Simulation summary

compound	symmetry	functional	average volume per atom [A^3/atom]	lab value
bcc elemental iron	#229	DFT (PBE)	11.3	volume 11.64 Å³/atom (10 K, diffraction)
TlVC2	R3m	DFT (PBE)	14.8	-
Cu5Al	C2/m	EAM (force field)	12.1	-
aluminium trifluoride	#221	r2SCAN meta-GGA	11.6	AlF3 (R-3c): volume 10.90 Å³/atom (diffraction)
Pd3PtGe4	Pm	DFT-LDA	15.7	-
ZnSiPAs	#160	DFT-LDA	19.7	-
zinc-blende SiGe	-	DFT (PBE)	22.1	-
ZrHfBa2O6	#123	r2SCAN+D3(BJ)-ATM	14.6	-
HgCd2Mg2Te5	#5	DFT (PBEsol)	33.9	-
GeSiO4	#113	DFT (PBE)	8.8	-
MgTe	F-43m	SevenNet-l3i5+D3(BJ) (machine-learned potential)	33.0	MgTe (P63mc): volume 33.00 Å³/atom (diffraction)
GaBN2	#160	PET-OMat-S (machine-learned potential)	8.8	-
Sn2Rb2O3	#166	MACE-MPA-0 (machine-learned potential)	25.4	volume 23.07 Å³/atom (diffraction)
VCa2N3	#15	CHGNet 0.3.0 (machine-learned potential)	14.3	volume 14.09 Å³/atom (293 K, diffraction)
InScN2	#10	DFT (PBEsol)	11.9	-
Nb3TiO8	Cmmm	r2SCAN meta-GGA	11.5	-
BiSc2Li4SbS8	#2	DFT (PBEsol)	18.8	-
zinc-blende mercury(II) selenide	#216	Stillinger-Weber (force field)	28.2	volume 28.15 Å³/atom (diffraction)
Nb2CN	#123	DFT (PBEsol)	10.8	-
rock-salt aluminium nitride	-	DFT (PBEsol)	8.3	AlN (P63mc): volume 10.43 Å³/atom (diffraction)
ZrV2H4	I41/a	BLYP	8.7	-
β-gallium monosulfide	-	PBE+D3(BJ)	21.8	volume 21.57 Å³/atom (diffraction)
AlIn4P4As	#160	DFT (PBEsol)	24.9	-
Nb2WMo2	C2/m	DFT-LDA	16.0	-
Ba2ZrPbO6	P4/mmm	SevenNet-0 (machine-learned potential)	15.9	-
V2ScN2Br	#187	DFT (PBE)	13.1	-
Ga3InAs3Sb	#8	SevenNet-l3i5+D3(BJ) (machine-learned potential)	25.6	-
CoCuTe4	P21/c	DFT (PBEsol)	21.3	-
Nb4N5	#87	PET-OMat-S (machine-learned potential)	11.5	volume 11.28 Å³/atom (diffraction)
AlCuNi	#8	PET-OMat-S (machine-learned potential)	12.2	-
In3Ag2NaS6	#12	DFT (PBEsol)	19.6	-
Ga4InSb5	#8	DFT (PBEsol)	29.8	-